crystal	space group	theory	remark	calculated band gap [eV]	expt.
NiSnYb	Pnma	hybrid DFT (HSE06)	-	0.0	band gap = 0 eV (a metal, no gap)
CrNpO6Sr2	I4/m	hybrid DFT (HSE06)	-	3.1	-
CaHf7O15	P-1	hybrid DFT (HSE06)	-	5.7	-
Hf2PRh5	Pbam	hybrid DFT (HSE06)	-	0.0	-
Tl2Cu3RuF12	C2/m	hybrid DFT (HSE06)	-	2.5	-
Rb2Se4SmY	P2/m	hybrid DFT (HSE06)	4f levels left out	2.7	-
C6H18N4O6	P21/c	r2SCAN+rVV10	-	4.2	-
spinel AgIn5S8	-	hybrid DFT (HSE06)	-	0.9	AgIn5S8 (alloy, Fd-3m): band gap = 1.8 eV (optical absorption)
Ce2K3S6Th	C2/m	hybrid DFT (HSE06)	-	0.0	-
CeF6Fr3	C2/m	hybrid DFT (HSE06)	-	3.0	-
SrScPuO6	P-31c	r2SCAN+U	-	2.1	-
CsNp2RhS4	Cmcm	hybrid DFT (HSE06)	-	0.0	-